Simulation summary

L12 MgAg3
functional: r²SCAN
total magnetic moment per atom: 0.0 μB per atom

Li2Mn3Te4 (P-3m1)
functional: r²SCAN+rVV10
calculated E_g^dir: 1.67 eV

C3S2Cl4 (Cmme)
functional: r²SCAN+D4
ΔH_f: 0.0 eV per atom

BeCrMoO7 (P1)
functional: r²SCAN
calculated VBM–CBM gap: 2.9 eV

YIrB (P63/mmc)
functional: r²SCAN
ΔH_f: -0.8 eV per atom

BaRuO4 (P21)
functional: r²SCAN
density ρ: 5.34 g/cc
formation energy ΔE_cp relative to the most competing phases: 7 meV per atom
atomization energy per atom: 5.09 eV per atom

inverse spinel MgIn2S4 (Imma), gap: G0W0, wavelength: 450, thickness: 500
functional: an independent-particle absorption spectrum (r²SCAN, shifted to G0W0's gap)
calculated blueshift of the optical absorption onset from the electronic band gap: 0.18 eV
optical constant n at 450 nm: 2.70
double refraction for 450 nm light: 0.084

Ni3TeO6 (R3), pH: 14
functional: a Pourbaix diagram (r²SCAN, with tabulated energies of ions and oxides)
max. dissolved or volatilized atom fraction (O and H not counted, pH 14, E = 0.6 to 1.5 V): 100 %
Pilling–Bedworth ratio for the O-containing solids formed at the material's least stable point from 0.6 to 1.5 V at pH 14: 0.8

Pd15P2 (R-3)
functional: r²SCAN
ΔH_f: -0.3 eV per atom

Fe3O2(SO4)2 (P-1)
functional: r²SCAN
maximum local moment m_max: 3.80 μB
volume magnetization μ_0M: 0.27 T
modulus of the electron spin polarization P(E_F): 100 %
energy of the lowest non-ferromagnetic order relative to the ferromagnetic state: -149.4 meV per magnetic atom

Ag2MnF4 (I4/mmm)
functional: r²SCAN+U
density ρ: 5.59 g/cc
formation energy ΔE_cp relative to the most competing phases: 106 meV per atom

GaCrO3 (P21/m)
functional: r²SCAN+U
atomic volume: 11 Å³ per atom

CoPdCl6 (R-3)
functional: r²SCAN+U
total magnetic moment per atom: 0.0 μB per atom

Ca2NiFeO4 (I4/mmm)
functional: HSE06
calculated VBM–CBM gap: 0.3 eV

LiEu2SbO6 (R3)
functional: the Hubbard-I limit (on PBEsol, with multiplets scaled to measurement)
Ln valence from DFT+Hubbard-I: 3
Δ_CT (occupied bands → 4f states): 3.1 eV

AcUC2H (Imma)
functional: PBE
ΔH_f: 0.0 eV per atom

Rb3SbSe3 (P213)
functional: HSEsol
atomic volume: 37 Å³ per atom
experiment: volume 37.37 Å³/atom (diffraction)

Tb3ScS6 (R3), compare: structure
functional: LDA against the same structure
total energy in the local density approximation minus that of the lower structure in the attempt's report: 111 meV per atom

Sr6CuS3 (R3m), no spin
functional: r²SCAN
atomic volume: 34 Å³ per atom

CeCoGa5 (P4/mmm)
functional: r²SCAN
total magnetic moment per atom: 0.1 μB per atom

CaFe4Au3O12 (Im-3)
functional: r²SCAN
maximum local moment m_max: 3.70 μB
volume magnetization μ_0M: 0.00 T
modulus of the electron spin polarization P(E_F): 0.0 %
energy of the lowest non-ferromagnetic order relative to the ferromagnetic state: -87 meV per magnetic atom

Li4SrN2 (P42/mnm)
functional: r²SCAN
total magnetic moment per atom: 0.0 μB per atom

KHgAs (P63/mmc)
functional: r²SCAN+rVV10
atomic volume: 29 Å³ per atom
experiment: volume 29.24 Å³/atom (diffraction)

Na3VSe4 (I-43m)
functional: r²SCAN+rVV10
calculated VBM–CBM gap: 0.8 eV

Tl2Ag2ZrS4 (C222)
functional: r²SCAN+rVV10
ΔH_f: -0.7 eV per atom

TiHgB (P63/mmc)
functional: r²SCAN
ΔH_f: -0.6 eV per atom

Tl2NiSbO5 (P1)
functional: r²SCAN
total magnetic moment per atom: 0.0 μB per atom

BaAg2C3S2 (P-3m1)
functional: r²SCAN+rVV10
density ρ: 5.17 g/cc
formation energy ΔE_cp relative to the most competing phases: 53 meV per atom
atomization energy per atom: 5.34 eV per atom
N(E_F): 0.00 per eV per atom

Cs2RbInO3 (C2/m)
functional: r²SCAN+rVV10
total magnetic moment per atom: 0.0 μB per atom

ScBr3 (R-3)
functional: PBE
ΔH_f: -1.8 eV per atom

Cs2CaThO4 (P2/m)
functional: HSE06
calculated VBM–CBM gap: 3.6 eV

SrLaNiO4 (I4mm)
functional: r²SCAN+U
remark: the magnetic order is undecided
maximum local moment m_max: 1.19 μB
volume magnetization μ_0M: 0.13 T
modulus of the electron spin polarization P(E_F): 100 %
energy of the lowest non-ferromagnetic order relative to the ferromagnetic state: 3 meV per magnetic atom